MoNi in P4/nmm, (1 0 1)-oriented surface, 10.9 Å film by EAM (force field) => surface energy per unit area 2.08 J m⁻²
B20 RuGe, (0 0 1)-oriented surface, 12.0 Å film by DFT-PBE => calculated band gap 0.00 eV [lab value: bulk RuGe (B20 cubic, P213): band gap = 0.15 eV (ceramic, electrical resistivity)]
Mg14SiBi in Amm2, neutral magnesium vacancy defect (Vac_{Mg}) (site 1 of 7), 32-atom cell, from the pure elements by MACE-MPA-0 (machine-learned potential) => defect formation energy 0.81 eV
LaYO3 in C2/m, (010) surface, 3.8 Å film by SevenNet-0 (machine-learned potential) => surface energy per unit area 0.86 J m⁻²